With DFT-LDA, we obtain for Cs2LiLuCl6 in R-3m a lattice parameter along the a axis of 7.121 angstrom, a lattice constant c of 35.42 angstrom, a density ρ of 4.230 g/cm³, a mean nearest-neighbor separation of 2.689 angstrom, a minimum distance from Cl to its nearest neighbors of 2.419 angstrom and a maximum distance from Cl to its first-shell neighbors of 2.591 angstrom.

Calculations on rhombohedral BiAlO3 in R3c with r2SCAN meta-GGA yield a formation energy of -2.26 eV atom⁻¹.

Calculations on Pt2GeSi in Pmc21 (-0.8% strain applied along the [100] axis) with rVV10 yield a calculated band gap Eg of 0.00 eV.

Calculations on SrGeO3 (strontium germanate) in R32 (P = 10 GPa) with DFT (PBE) yield a lattice parameter along the a axis of 5.640 angstrom, a lattice constant c of 13.36 angstrom, a density ρ of 5.636 g/cm³, a mean nearest-neighbor separation of 2.013 angstrom, a minimum distance from O to its nearest neighbors of 1.931 angstrom and a maximum distance from O to its first-shell neighbors of 1.982 angstrom. Experiment gives SrGeO3 (triclinic, P-1) at ambient pressure a density of 4.47 g/cm³ (direct density measurement).

With DFT (PBE), we obtain for an atomically thin sheet of Bi3SbTe6 an E_vac − E_VBM of 5.23 eV.

With SevenNet-l3i5 (machine-learned potential), we obtain for Hf2N (dihafnium nitride) in P42/mnm ((001) plane strained biaxially by +3.6%, remaining dimensions unchanged) a strain energy per atom of 46.83 meV/atom and a mean in-plane stress (negative in compression) of 12.45 GPa.

With DFT-LDA, we obtain for Rb2AuInI6 in P4/mmm a density of electronic states g(E) within roughly 0.2 eV on either side of the Fermi level of 0.118 states/eV per atom.

With rigid-ion Morse (force field), we obtain for alpha-quartz silica in P3221 (+3% strain applied along the [1-100] axis) (remark: without LO-TO splitting) a highest phonon wavenumber at q = 0 (without LO–TO splitting) of 1050 1/cm. Experiment gives unstrained SiO2 (P3221) a highest zone-centre phonon of 1157 cm⁻¹ (1.5 K, infrared reflectivity fit).

Calculations on Ga5PAs3Sb in Cm with PET-MAD-S 1.6 (machine-learned potential) yield a Debye temperature from elastic constants of 322.5 K.

With DFT (PBEsol), we obtain for PtCu2Al in C2/m ([100] axis strained by +2%, remaining dimensions unchanged) a density of electronic states g(E) within roughly 0.2 eV on either side of the Fermi level of 0.301 states/eV per atom and an average Fermi velocity of 8.444 10⁵ m/s.

With MACE-MPA-0 (machine-learned potential), we obtain for InGaAl2Se6 in Cm a V/N of 29.3 Å^3/atom.

With DFT (PBEsol), we obtain for Cd3BeS2Se2 in Cmm2 (remark: doubtful) an orientationally averaged electronic relative permittivity εr,∞ of 6.789 and a n∞ (orientational average) of 2.606.

Calculations on cubic barium zirconate in Pm-3m ([001] axis strained by +2.4%, remaining dimensions unchanged) with PBE0@PBE yield a calculated minimum direct band gap of 5.919 eV. In the lab, unstrained BaZrO3 (cubic perovskite, Pm-3m) shows a smallest direct gap of 4.86 eV (UV-visible transmittance).

Calculations on an atomically thin sheet of Bi2GaSbTe6 with DFT (PBE) yield a calculated band gap Eg of 0.33 eV.

Calculations on In3NAs2 in I-4m2 with DFT-LDA yield a calculated band gap Eg of 0.00 eV.

Calculations on Zn2Bi in P6/mmm with DFT (PBE) yield an average Fermi velocity of 11.38 10⁵ m/s.

With DFT (PBEsol), we obtain for PtTa4C4Sn in P3m1 (P = 1.5 GPa) a density of electronic states g(E) within roughly 0.2 eV on either side of the Fermi level of 0.583 states/eV per atom.

With rev-vdW-DF2, we obtain for TiMo2WTe8 in Pmm2 (biaxially strained by +3% in the (010) plane) a calculated band gap Eg of 0.00 eV.

With DFT (PBEsol), we obtain for a sheet of HfTiTe4 a density of electronic states g(E) within roughly 0.2 eV on either side of the Fermi level of 0.402 states/eV per atom and an average in-plane Young's modulus of the sheet of 44.21 N/m.

Calculations on SnS2 (tin disulfide) in P42/mnm with DFT (PBEsol) yield a lowest zone-centre optic mode frequency (negative when imaginary) of -97.91 1/cm.

With DFT (PBEsol), we obtain for Ga3PAs2 in Pmm2 (biaxially strained by +1% in the (100) plane) a calculated band gap Eg of 0.63 eV.

With MACE-MPA-0 (machine-learned potential), we obtain for Ta3Al3C5 in P63/mmc (-0.5% strain applied along the [1-100] axis) a strain energy per atom of 0.342 meV/atom and a uniaxial stress (+ tensile, − compressive) of -1.938 GPa.

With DFT (PBEsol), we obtain for PdAu in R-3m ((0001) plane strained biaxially by +2.25%, remaining dimensions unchanged) a density of electronic states g(E) within roughly 0.2 eV on either side of the Fermi level of 0.676 states/eV per atom, an average Fermi velocity of 4.880 10⁵ m/s, a strain energy per atom of 18.88 meV/atom and a mean in-plane stress (negative in compression) of 8.040 GPa.

Calculations on Zn in R-3m with PBEsol+D3(BJ) yield a density of electronic states g(E) within roughly 0.2 eV on either side of the Fermi level of 0.309 states/eV per atom.

With r2SCAN meta-GGA, we obtain for Nb2WMo2 in R-3m ((0001) plane strained biaxially by -3%, remaining dimensions unchanged) a density of electronic states g(E) within roughly 0.2 eV on either side of the Fermi level of 0.487 states/eV per atom and a mean in-plane stress (negative in compression) of -18.52 GPa.

Calculations on TaNb2VO10 in Pm (-1.2% uniaxial strain along [010]) with DFT (PBE) yield a strain energy per atom of 1.372 meV/atom and a uniaxial stress (+ tensile, − compressive) of -2.479 GPa.

With r2SCAN meta-GGA, we obtain for Ba2Bi2O5 in P21/c (biaxially strained by -2.4% in the (001) plane) a me* of 0.63 m0.

With SevenNet-l3i5 (machine-learned potential), we obtain for La3Re2O10 in C2/m a V/N of 13.7 Å^3/atom. When La3Re2O10 (C2/m) is measured, the volume is 13.31 Å³/atom (diffraction).

With rev-vdW-DF2, we obtain for VSe2 in P-3m1 (remark: not the ground state) a V/N of 19.7 Å^3/atom.

With MACE-MPA-0 (machine-learned potential), we obtain for Ru4GeSi3 in R3 an elastic constant C44 of 97.06 GPa.

With DFT (PBEsol), we obtain for Na3LiI4 in P-43m a formation energy of -1.34 eV atom⁻¹.

With PET-OMat-S (machine-learned potential), we obtain for Pb2SiGe3 in Cm a lowest zone-centre optic mode frequency (negative when imaginary) of 34.29 1/cm.